{"compound": "wurtzite AlN", "system": "Al-site Ir, site fraction 1/24", "method": "HSE06", "calculated largest eigenvalue gap in the neighborhood of the Fermi level [eV]": 2.235, "calculated E_LUMO − E_HOMO [eV]": 2.235, "net spin magnetisation per cell [μ_B]": 2, "measured": "undoped AlN (2H, P63mc): band gap = 6.2 eV (direct)"}
{"compound": "FeSeO3F", "space_group": "P2_1/c", "method": "DD-RSH-CAM", "remark": "not the ground state", "calculated largest eigenvalue gap in the neighborhood of the Fermi level [eV]": 5.500, "calculated E_LUMO − E_HOMO [eV]": 5.500, "largest on-site spin moment [μ_B]": 4.467}
{"compound": "BaZrN2", "space_group": "I-42d", "system": "C substituting for N, 6.25% C", "method": "GW (G₀W₀@r²SCAN)", "calculated largest eigenvalue gap in the neighborhood of the Fermi level [eV]": 1.473, "calculated E_LUMO − E_HOMO [eV]": 0.663, "measured": "undoped BaZrN2 (P4/nmm): band gap = 1.97 eV (polycrystal, optical absorption edge)"}
{"compound": "SrCaPI", "space_group": "R3m", "method": "r²SCAN", "calculated largest eigenvalue gap in the neighborhood of the Fermi level [eV]": 1.953, "calculated E_LUMO − E_HOMO [eV]": 1.953}